{"formula": "intermetallic RuFe2Pt", "sg": "P4/mmm", "case": "+1.6% axial strain in the [110] direction", "xc": "PBEsol", "net magnetic moment μ [μ_B/atom]": 0.00}
{"formula": "zirconium chromium nitride (ZrCr3N4)", "sg": "Cmmm", "case": "at a pressure of 3 GPa", "xc": "PBE", "net magnetic moment μ [μ_B/atom]": 1.01}
{"formula": "V2GeO4F2", "sg": "Pnma", "case": "(100) biaxial strain, ε = +2%", "xc": "PBEsol", "net magnetic moment μ [μ_B/atom]": 0.44}
{"formula": "lithium copper tungsten oxide (Li2CuW2O8)", "sg": "P-1", "case": "-3% axial strain in the [100] direction", "xc": "PBE", "net magnetic moment μ [μ_B/atom]": 0.08}
{"formula": "manganese cobalt gallium germanide (Mn2Co4GaGe)", "sg": "R-3m", "xc": "LDA", "net magnetic moment μ [μ_B/atom]": 1.14}
{"formula": "lanthanum titanium gallium oxide (La2TiGaO6)", "sg": "P4/mmm", "xc": "PBEsol+U", "net magnetic moment μ [μ_B/atom]": 0.09}
{"formula": "iron aluminum oxide (Fe2AlO4)", "sg": "Imma", "case": "lattice parameters set to V2AlO4 values", "xc": "PBEsol", "net magnetic moment μ [μ_B/atom]": 0.71}
{"formula": "strontium calcium manganese fluoride (SrCaMnF6)", "sg": "Aea2", "xc": "r2SCAN", "net magnetic moment μ [μ_B/atom]": 0.00}
{"formula": "L12 TiCo3", "case": "(110) biaxial strain, ε = -1%", "xc": "PBEsol", "remark": "doubtful", "net magnetic moment μ [μ_B/atom]": 0.09}
{"formula": "intermetallic CoAgCu2", "sg": "P6/mmm", "xc": "PBE", "net magnetic moment μ [μ_B/atom]": 0.43}
{"formula": "hafnium zirconium cobalt boride (HfZrCo6B)", "sg": "P4mm", "xc": "vdW-DF-cx", "net magnetic moment μ [μ_B/atom]": 0.29}
{"formula": "strontium cobalt antimonide (Sr3Co4Sb4)", "sg": "Fmm2", "xc": "PBE", "net magnetic moment μ [μ_B/atom]": 0.00}
{"formula": "rhombohedral BiFeO3", "case": "+3% biaxial strain parallel to (0001), zero out-of-plane strain", "xc": "PBEsol", "net magnetic moment μ [μ_B/atom]": 0.00, "measured": "BiFeO3 (perovskite): saturation moment per atom 0.01 μB (in a saturating field, 5 K, weak ferromagnetism of canted antiferromagnet, epitaxial film, SQUID magnetometry)"}
{"formula": "lithium cobalt manganese oxide (Li2CoMn3O8)", "sg": "R3m", "xc": "PBEsol+U", "net magnetic moment μ [μ_B/atom]": 0.43}
{"formula": "niobium iron carbide (Nb4Fe2C)", "sg": "Fd-3m", "xc": "PBE", "net magnetic moment μ [μ_B/atom]": 0.48}
{"formula": "Co11Pd3", "sg": "P3m1", "case": "-2.4% biaxial strain in the (0001) plane", "xc": "PBEsol", "net magnetic moment μ [μ_B/atom]": 1.39}
{"formula": "barium scandium manganese oxide (BaScMnO4)", "sg": "Pnma", "xc": "r2SCAN", "net magnetic moment μ [μ_B/atom]": 0.00}
{"formula": "vanadium zirconium selenide (VZrSe4)", "case": "2D slab", "xc": "PW91", "net magnetic moment μ [μ_B/atom]": 0.19}
{"formula": "MnNi2Zn", "sg": "Pmmm", "case": "+1.5% shear strain between [010] and [100]", "xc": "WC", "net magnetic moment μ [μ_B/atom]": 1.08}
{"formula": "iron nickel oxide (Fe3NiO4)", "sg": "Pmmm", "xc": "PBEsol", "net magnetic moment μ [μ_B/atom]": 1.75}
{"formula": "MoVS2Se2", "sg": "P3m1", "case": "(0001) biaxial strain, ε = +3%", "xc": "PBE+D3(BJ)", "net magnetic moment μ [μ_B/atom]": 0.13}
{"formula": "magnesium nickel iron oxide (MgNiFe4O8)", "sg": "R3m", "xc": "LAK", "remark": "not the ground state", "net magnetic moment μ [μ_B/atom]": 1.57, "measured": "MgNiFe4O8 (alloy, Fd-3m): saturation moment per atom 0.2132 μB (nanostructure, 5 K, SQUID saturation magnetization)"}
{"formula": "mercury manganese telluride (HgMnTe2)", "sg": "Cm", "xc": "r2SCAN", "net magnetic moment μ [μ_B/atom]": 0.00}
{"formula": "Sr2RuGeO6", "sg": "I4/m", "xc": "r2SCAN", "net magnetic moment μ [μ_B/atom]": 0.20}
{"formula": "hafnium vanadium titanium oxide (HfVTi2O8)", "sg": "Cmmm", "xc": "PBE", "net magnetic moment μ [μ_B/atom]": 0.08}
{"formula": "manganese ruthenium platinum nitride (Mn6RuPtN2)", "sg": "P4/mmm", "case": "(001) biaxial strain, ε = -0.75%", "xc": "PBE", "remark": "doubtful", "net magnetic moment μ [μ_B/atom]": 1.07}
{"formula": "Ni", "sg": "Fm-3m", "xc": "LAK", "net magnetic moment μ [μ_B/atom]": 0.77, "measured": "saturation moment per atom 0.606 μB (fcc, 0 K)"}
{"formula": "CdCl2-type NiI2", "xc": "PBE", "remark": "not the ground state", "net magnetic moment μ [μ_B/atom]": 0.67}
{"formula": "iron gallium carbide (Fe6Ga2C)", "sg": "P4/mmm", "case": "(100) biaxial strain, ε = -3.6%", "xc": "PBEsol", "net magnetic moment μ [μ_B/atom]": 1.09}
{"formula": "MnNiAs2O6", "sg": "C2/c", "xc": "r2SCAN", "net magnetic moment μ [μ_B/atom]": 0.50}
{"formula": "intermetallic EuZn3", "sg": "Fm-3m", "case": "lattice parameters set to EuAu3 values", "xc": "PBEsol", "net magnetic moment μ [μ_B/atom]": 1.72}
{"formula": "barium monoferrite (BaFe2S4)", "case": "(001) biaxial strain, ε = +0.8%", "xc": "r²SCAN+rVV10", "net magnetic moment μ [μ_B/atom]": 0.00}